KAg$_{3}$S$_{2}$ (space group #227) | DFT (r2SCAN) | average volume per atom: 23.4 Å3/atom
CsSrI$_{3}$ (space group #167) | r2SCAN+rVV10 | average volume per atom: 49.6 Å3/atom
BaMgF$_{4}$ (space group #36) | DFT (r2SCAN) | average volume per atom: 14.5 Å3/atom [experiment: volume 14.50 Å³/atom (200 K, diffraction)]
Ni$_{5}$Be$_{2}$H$_{2}$ (space group #139) | DFT (r2SCAN) | average volume per atom: 7.8 Å3/atom
CaPd$_{5}$ (space group #191) | r2SCAN+rVV10 | average volume per atom: 17.6 Å3/atom [experiment: volume 16.15 Å³/atom (diffraction)]
K4ZnP2 (space group R-3m) | DFT (r2SCAN) | average volume per atom: 34.1 Å3/atom [experiment: volume 34.53 Å³/atom (diffraction)]
Tl$_{2}$SeO$_{3}$ (space group #8) | r2SCAN+rVV10 | average volume per atom: 19.6 Å3/atom
rutile-type ReO$_{2}$ | DFT (r2SCAN) | average volume per atom: 10.8 Å3/atom [experiment: ReO2 (Pbcn): volume 10.41 Å³/atom (diffraction)]
TeIBr (space group #11) | r2SCAN+D4 | average volume per atom: 35.4 Å3/atom
beta-KBiS$_{2}$ | DFT (r2SCAN) | average volume per atom: 27.3 Å3/atom [experiment: volume 27.18 Å³/atom (293 K, diffraction)]
SrAl$_{2}$Si$_{2}$ (space group #164) | DFT (r2SCAN) | average volume per atom: 22.6 Å3/atom
Sc$_{2}$MoReC$_{4}$ (space group #187) | DFT-PBEsol | average volume per atom: 10.7 Å3/atom
LiRhPd2Bi2 (space group P3m1) | DFT-PBE | average volume per atom: 18.8 Å3/atom
SbBr$_{3}$ (space group #167) | r2SCAN+rVV10 | average volume per atom: 32.0 Å3/atom [experiment: SbBr3 (P212121): volume 34.39 Å³/atom (diffraction)]
Mn$_{3}$Sb$_{2}$ (space group #137) | DFT (r2SCAN) | average volume per atom: 25.5 Å3/atom
MgSb$_{2}$O$_{4}$ (space group #135) | r2SCAN+rVV10 | average volume per atom: 15.1 Å3/atom
CaMg$_{3}$Zn$_{2}$As$_{4}$ (space group #164) | DFT (r2SCAN) | average volume per atom: 20.9 Å3/atom
LiSrH$_{2}$I (space group #129) | DFT (r2SCAN) | average volume per atom: 21.9 Å3/atom
CuReO$_{4}$ (space group #152) | DFT (r2SCAN) | average volume per atom: 16.8 Å3/atom
Ca2H2Te (space group I4/mmm) | r2SCAN+rVV10 | average volume per atom: 18.7 Å3/atom
Ga$_{2}$Se$_{2}$S (space group #9) | r2SCAN+rVV10 | average volume per atom: 23.7 Å3/atom
BaAgIn$_{2}$Bi (space group #107) | DFT (r2SCAN) | average volume per atom: 30.3 Å3/atom
ScP$_{3}$ (space group #204) | DFT (r2SCAN) | average volume per atom: 21.6 Å3/atom
HfNbWN$_{5}$ (space group #36) | DFT (r2SCAN) | average volume per atom: 13.0 Å3/atom